DFT results

According to r2SCAN meta-GGA, B$_7$N$_4$As$_3$ (I$\bar{4}$m2) has a density ρ of 4.772 g/cm^3, a ⟨d$_{NN}$⟩ of 1.778 angstrom, an a of 2.933 angstrom, a c-axis length of 28.84 angstrom and a mean As-site bond distance (CN = 4) of 1.948 angstrom.
At the r2SCAN meta-GGA level, TiVCo$_2$P$_2$ (P$\bar{4}$m2) shows a density ρ of 5.938 g/cm^3, a ⟨d$_{NN}$⟩ of 2.328 angstrom, an a of 3.802 angstrom, a c-axis length of 5.390 angstrom and a mean P-site bond distance (CN = 4) of 2.330 angstrom.
According to rVV10, V2SSeTe2 (R3m, no. 160) has a density ρ of 5.740 g/cm^3, a ⟨d$_{NN}$⟩ of 2.549 angstrom, an a of 3.479 angstrom, a c-axis length of 38.77 angstrom and a d$_{avg}$ (V site to first-shell neighbours) of 2.546 angstrom.
At the HSE06 hybrid DFT level, BaAsO$_3$ (Fm$\bar{3}$m) shows a density ρ of 6.683 g/cm^3, a ⟨d$_{NN}$⟩ of 2.095 angstrom, an a of 8.027 angstrom and a mean As-site bond distance (CN = 6) of 2.007 angstrom.
At the DFT (PBEsol) level, Sr$_2$IrRuFe$_2$Si$_4$ (C222) shows a density ρ of 6.793 g/cm^3, a ⟨d$_{NN}$⟩ of 2.495 angstrom, an a of 5.772 angstrom, a cell length b of 10.17 angstrom, a c-axis length of 5.771 angstrom and a mean Si-site bond distance (CN = 4) of 2.324 angstrom.
According to DFT (PBEsol), HfNb$_3$CN$_3$ (Pm$\bar{3}$m) has a density ρ of 9.777 g/cm^3, a ⟨d$_{NN}$⟩ of 2.214 angstrom, an a of 4.428 angstrom and a mean Nb-site bond distance (CN = 6) of 2.214 angstrom.
At the r2SCAN meta-GGA level, ZrAgCu$_4$ (F$\bar{4}$3m) shows a density ρ of 9.028 g/cm^3, a ⟨d$_{NN}$⟩ of 2.586 angstrom, an a of 6.935 angstrom and a mean Ag-site bond distance (CN = 16) of 2.906 angstrom. When ZrAgCu4 (F-43m) is measured, a = 6.96 Å (polycrystal, X-ray powder diffraction).
At the r2SCAN meta-GGA level, ScLu$_3$Zr$_2$ (P$\bar{6}$2m) shows a density ρ of 7.990 g/cm^3, a ⟨d$_{NN}$⟩ of 3.273 angstrom, an a of 5.856 angstrom, a c-axis length of 5.265 angstrom and a mean Lu-site bond distance (CN = 12) of 3.329 angstrom.
According to r2SCAN meta-GGA, AuPd (I4$_1$/amd) has a density ρ of 15.56 g/cm^3, a ⟨d$_{NN}$⟩ of 2.836 angstrom, an a of 4.010 angstrom, a c-axis length of 8.050 angstrom and a mean Au-site bond distance (CN = 12) of 2.839 angstrom.
According to r2SCAN meta-GGA, MgHfF$_6$ (Fm$\bar{3}$m) has a density ρ of 4.184 g/cm^3, a ⟨d$_{NN}$⟩ of 1.980 angstrom, an a of 7.952 angstrom and a mean Mg-site bond distance (CN = 6) of 1.977 angstrom. Measurements on it find a = 7.916 Å (single crystal, 301 K, single-crystal X-ray diffraction).
At the r2SCAN meta-GGA level, Ti4ZnC2Sb (P-6m2) shows a density ρ of 5.843 g/cm^3, a ⟨d$_{NN}$⟩ of 2.316 angstrom, an a of 3.139 angstrom, a c-axis length of 13.40 angstrom and a mean Zn-site bond distance (CN = 12) of 2.996 angstrom.
At the r2SCAN meta-GGA level, ZnSc$_3$Ru$_2$ (P4/mmm) shows a density ρ of 6.518 g/cm^3, a ⟨d$_{NN}$⟩ of 2.767 angstrom, an a of 3.246 angstrom, a c-axis length of 9.732 angstrom and a mean Zn-site bond distance (CN = 12) of 3.018 angstrom.
According to r2SCAN meta-GGA, SrAlGaSe4 (Ama2) has a density ρ of 4.371 g/cm^3, a ⟨d$_{NN}$⟩ of 2.520 angstrom, an a of 11.05 angstrom, a cell length b of 11.01 angstrom, a c-axis length of 6.251 angstrom and a mean Sr-site bond distance (CN = 8) of 3.279 angstrom.
According to r2SCAN meta-GGA, ordered TiGe$_{0.5}$Si$_{0.5}$ (Pmma) has a density ρ of 4.662 g/cm^3, a ⟨d$_{NN}$⟩ of 2.600 angstrom, an a of 6.378 angstrom, a cell length b of 3.565 angstrom, a c-axis length of 6.155 angstrom and a mean Ti-site bond distance (CN = 10) of 2.910 angstrom.
At the r2SCAN meta-GGA level, Zr$_2$C (P$\bar{3}$m1) shows a density ρ of 6.165 g/cm^3, a ⟨d$_{NN}$⟩ of 2.303 angstrom, an a of 3.331 angstrom, a c-axis length of 5.451 angstrom and a mean Zr-site bond distance (CN = 3) of 2.303 angstrom.
According to r2SCAN meta-GGA, Hf$_2$GaC (P6$_3$/mmc) has a density ρ of 11.24 g/cm^3, a ⟨d$_{NN}$⟩ of 2.432 angstrom, an a of 3.279 angstrom, a c-axis length of 13.92 angstrom and a mean C-site bond distance (CN = 6) of 2.266 angstrom.
According to DFT (PBEsol), CuInSb (Fmmm) has a density ρ of 8.232 g/cm^3, a ⟨d$_{NN}$⟩ of 2.794 angstrom, an a of 5.318 angstrom, a cell length b of 9.256 angstrom, a c-axis length of 9.840 angstrom and a mean Cu-site bond distance (CN = 10) of 2.821 angstrom.
According to r2SCAN meta-GGA, K$_2$GaInO$_4$ (P2/m) has a density ρ of 5.100 g/cm^3, a ⟨d$_{NN}$⟩ of 2.229 angstrom, an a of 5.506 angstrom, a cell length b of 3.189 angstrom, a c-axis length of 6.327 angstrom and a β (conventional cell) of 106.7 °.
According to r2SCAN meta-GGA, Ru$_2$Ir$_3$Ag (P4/mmm) has a density ρ of 16.96 g/cm^3, a ⟨d$_{NN}$⟩ of 2.650 angstrom, an a of 2.714 angstrom, a c-axis length of 11.79 angstrom and a mean Ir-site bond distance (CN = 12) of 2.737 angstrom.
According to r2SCAN meta-GGA, YLu$_3$Ag$_2$O$_4$ (Amm2) has a density ρ of 8.624 g/cm^3, a ⟨d$_{NN}$⟩ of 2.406 angstrom, an a of 5.432 angstrom, a cell length b of 5.432 angstrom, a c-axis length of 11.66 angstrom and a mean Y–neighbor distance (4 nearest neighbors) of 2.227 angstrom.
At the r2SCAN meta-GGA level, PdS$_2$F (C222$_1$) shows a density ρ of 4.766 g/cm^3, a ⟨d$_{NN}$⟩ of 2.052 angstrom, an a of 6.206 angstrom, a cell length b of 7.493 angstrom, a c-axis length of 5.681 angstrom and a d$_{avg}$ (S site to first-shell neighbours) of 1.943 angstrom.
At the r2SCAN meta-GGA level, CoBiTe (Pmn2$_1$) shows a density ρ of 9.826 g/cm^3, a ⟨d$_{NN}$⟩ of 2.566 angstrom, an a of 3.910 angstrom, a cell length b of 5.383 angstrom, a c-axis length of 6.351 angstrom and a mean Co-site bond distance (CN = 6) of 2.603 angstrom.
At the r2SCAN meta-GGA level, KLi$_2$SbSeS$_3$ (Cm) shows a density ρ of 2.917 g/cm^3, a ⟨d$_{NN}$⟩ of 2.502 angstrom, an a of 8.603 angstrom, a cell length b of 9.562 angstrom, a c-axis length of 6.425 angstrom and a β (conventional cell) of 131.1 °.
At the HSE06 hybrid DFT level, CaMgTe2 (Cmcm) shows a density ρ of 4.136 g/cm^3, a ⟨d$_{NN}$⟩ of 2.868 angstrom, an a of 4.598 angstrom, a cell length b of 17.84 angstrom, a c-axis length of 6.255 angstrom and a d$_{avg}$ (Te site to first-shell neighbours) of 3.074 angstrom.
At the r2SCAN meta-GGA level, SbGaAlAs$_3$ (C222$_1$) shows a density ρ of 4.851 g/cm^3, a ⟨d$_{NN}$⟩ of 2.525 angstrom, an a of 5.490 angstrom, a cell length b of 18.22 angstrom, a c-axis length of 6.067 angstrom and a mean Sb-site bond distance (CN = 4) of 2.748 angstrom.
According to r2SCAN meta-GGA, TlCu$_3$S$_2$ (P$\bar{3}$m1) has a density ρ of 5.503 g/cm^3, a ⟨d$_{NN}$⟩ of 2.355 angstrom, an a of 5.212 angstrom, a c-axis length of 5.890 angstrom and a mean Tl-site bond distance (CN = 6) of 3.315 angstrom.
At the r2SCAN meta-GGA level, ZrNiCu4 (F-43m) shows a density ρ of 8.628 g/cm^3, a ⟨d$_{NN}$⟩ of 2.521 angstrom, an a of 6.776 angstrom and a mean Ni-site bond distance (CN = 16) of 2.839 angstrom.
At the DFT (PBEsol) level, Ti$_2$TaZrN$_4$ (I4/mmm) shows a density ρ of 8.553 g/cm^3, a ⟨d$_{NN}$⟩ of 2.159 angstrom, an a of 4.354 angstrom, a c-axis length of 8.682 angstrom and a mean Zr-site bond distance (CN = 6) of 2.186 angstrom.
At the r2SCAN meta-GGA level, Zn2Cd2Se2TeS (P1) shows a density ρ of 5.348 g/cm^3, a ⟨d$_{NN}$⟩ of 2.474 angstrom, an a of 5.964 angstrom, a cell length b of 5.977 angstrom, a c-axis length of 7.186 angstrom and a mean Zn-site bond distance (CN = 4) of 2.480 angstrom.
At the HSE06 hybrid DFT level, BaSbO$_3$ (R$\bar{3}$) shows a density ρ of 6.721 g/cm^3, a ⟨d$_{NN}$⟩ of 2.189 angstrom, an a of 5.997 angstrom, a c-axis length of 14.62 angstrom and a mean Sb-site bond distance (CN = 6) of 2.125 angstrom.
At the r²SCAN+D3(BJ) level, W5S6Se4 (Cm) shows a density ρ of 8.287 g/cm^3, a ⟨d$_{NN}$⟩ of 2.433 angstrom, an a of 12.89 angstrom, a cell length b of 3.221 angstrom, a c-axis length of 14.46 angstrom and a β (conventional cell) of 107.6 °.
At the HSE06 hybrid DFT level, LuScAs$_2$O$_8$ (I$\bar{4}$) shows a density ρ of 6.392 g/cm^3, a ⟨d$_{NN}$⟩ of 1.784 angstrom, an a of 4.870 angstrom, a c-axis length of 10.90 angstrom, a mean Lu–neighbor distance (8 nearest neighbors) of 2.309 angstrom and a mean Sc–neighbor distance (8 nearest neighbors) of 2.258 angstrom.